DFT results

| formula | symmetry | case | measured | method | remark | result |
|---|---|---|---|---|---|---|
| Co8N | Fm-3m, #225 | - | - | r2SCAN | - | maximum local magnetic moment 2.12 μB; μ_0M_s 1.70 T; magnitude of the spin polarization at the Fermi level 68 %; magnetic energy difference ΔE = E_other − E_FM (lowest-energy other order) 63 meV per magnetic atom |
| AlInCu2SeS3 | P1, #1 | - | - | TASK | - | calculated difference between the minimum direct gap and the fundamental gap with the TASK functional 0.00 eV |
| CoTi3N | Cmcm, #63 | - | - | r2SCAN | - | modulus of rigidity 110 GPa; Young's modulus (Y) 275 GPa |
| zinc-blende mercury(II) sulfide | - | - | volume 25.05 Å³/atom (diffraction) | HSE06 | - | V/N 26.0 Å³ per atom |
| Al2Zn3Te6 | C2, #5 | - | - | HSE06 | - | calculated band gap 2.28 eV |
| CrTi3Te6 | C2/m | wavelength: 633, thickness: 10 | - | r2SCAN, for the best-conducting or the mean polarisation | above a zero of ε1 at 0.76 eV that is too damped to count | lowest plasmon energy (best-conducting or mean polarization) 17.34 eV |
| platinum monosilicide (PtSi) | P212121, #19 | - | - | LDA | - | net magnetic moment μ 0.00 μ_B/atom |
| CdAg2SiTeSe3 | Cm, #8 | (001)-oriented surface | - | r2SCAN+rVV10 | - | surface energy γ 0.36 J m-2 |
| Y2Fe12Co5 | R-3m | (01-11) surface | - | r2SCAN | - | surface energy γ 2.18 J m-2 |
| Cu3Rh2 | R-3m, #166 | - | - | Meep, on r2SCAN+rVV10 | - | dense-line contrast of the mask 93.6 %; mask's best-focus shift between two pitches 13.2 nm |
| HgAu | P63/mmc, #194 | - | - | r2SCAN | - | bulk modulus 77 GPa |
| BiAlSeCl4 | I-4 | (001) surface | - | r2SCAN+rVV10 | - | surface energy γ 0.18 J m-2 |
| Ga3Sr4Ge | Pmm2, #25 | - | - | r2SCAN with the coupling to phonons | - | Sommerfeld constant from r2SCAN with any spin-orbit coupling correction included 19.59 mJ/(mol K²) |
| MoYO3 | Pnma, #62 | - | - | Boltzmann equation in the hybrid HSE06 | without scattering by spins | κ_L,max/κ_L,min at 300 K (HSE06, BTE) 1.50; phonon thermal conductivity κ_ph at 300 K in the direction of poorest heat conduction, calculated with HSE06 2.08 W/m-K; direction-averaged lattice thermal conductivity κ_lat at 300 K from the HSE06 phonon BTE 2.46 W/m-K |
| MoNb2Hf | Immm, #71 | - | - | r2SCAN | - | net magnetic moment μ 0.00 μ_B/atom |
| Cu4Al7 | I4/mmm | - | - | Meep, on r2SCAN | - | wire-grid PER at 193 nm 7.5 dB; WGP transmission T (λ = 193 nm) 27 % |
| SnV2C MAX phase | - | (0001)-oriented surface | - | PBEsol | - | surface energy γ 1.62 J m-2 |
| Ag6LiF12 | P-1, #2 | - | - | HSE06 | - | calculated band gap 0.55 eV |
| Sr2CuB2O6 | P21/c, #14 | - | - | r2SCAN+U | with a line 89% as strong at 1295 cm⁻¹ | ν (strongest IR line) 1181 cm^-1 |
| rock-salt lead polonide | - | - | - | HSE06 | without spin-orbit coupling | calculated band gap 0.65 eV |
| Co4FeMn3 | P4/mmm, #123 | - | - | r2SCAN | - | TDDFT absorption depth at 30.4 nm 16.2 nm; TDDFT absorption depth at 58.4 nm 6.6 nm; TDDFT reflectance at 30.4 nm 0.91 %; TDDFT reflectance at 58.4 nm 13.5 % |
| lithium tellurate (Li2TeO4) | P21/c, #14 | - | - | G0W0 with the Bethe-Salpeter equation (from r2SCAN) | - | lowest direct excitonic transition energy from G₀W₀ and the Bethe–Salpeter equation 4.57 eV; lowest singlet exciton binding energy based on G0W0 quasiparticle energies 0.89 eV |
| In2Cd3S6 | R3, #146 | - | - | a model fitted to full electron-phonon transport (PBEsol, on bands fitted to HSE06's, with spin-orbit coupling) | - | optimised power factor S²σ for hole doping (directional mean, model calibrated on full matrix elements) 4.4 μW/(cm K²) |
| Ni5LaSi2 | Immm, #71 | - | - | r2SCAN, with independent particles | - | k_film(248 nm) 1.78; film n at 248 nm 1.98 |
| SnIn4Li4 | I4/mmm, #139 | - | - | r2SCAN+rVV10 | - | theoretical density 5.36 g/cc; energy above the convex hull of competing phases 71 meV per atom; E_coh 2.56 eV/atom; density of states at the Fermi level 0.30 per eV per atom |
| GaZnCuSe3 | Cm, #8 | - | - | HSE06 | - | electron complexity factor (HSE06) 0.9; HSE06 electron effective mass along the lightest direction 0.12 m_e; effective mass m* of electrons along the axis of largest mass from the HSE06 hybrid functional 0.15 m_e; minimum same-k energy spacing from the lowest conduction band to the next near the conduction band minimum in HSE06 1.86 eV; assured electron complexity factor (HSE06) 0.9; assured conduction-band density of states effective mass at the HSE06 level 0.12 m_e |
| Pt8Y2B | Amm2, #38 | - | - | r2SCAN | - | modulus of rigidity 61 GPa; Young's modulus (Y) 165 GPa |
| TbMn4Si2 | P42/mnm | - | - | r2SCAN | - | E_form -0.49 eV/atom |
| Al2PbS4 | Cccm, #66 | (011)-oriented surface | - | r2SCAN+rVV10 | - | ionization energy 6.86 eV |
| IrLi4O4 | I4/m, #87 | - | - | r2SCAN | - | modulus of rigidity 27 GPa; Young's modulus (Y) 72 GPa |
| Hf2N2S | Immm, #71 | - | - | r2SCAN | - | V/N 16.6 Å³ per atom |
| hexagonal GaYO3 | P63cm, #185 | gap: HSE06, wavelength: 589, thickness: 500 | - | an independent-particle absorption spectrum (r2SCAN, shifted to HSE06's gap) | - | calculated absorption onset relative to the band gap 0.24 eV; index of refraction n for 589 nm light 1.94; optical anisotropy Δn (589 nm) 0.007 |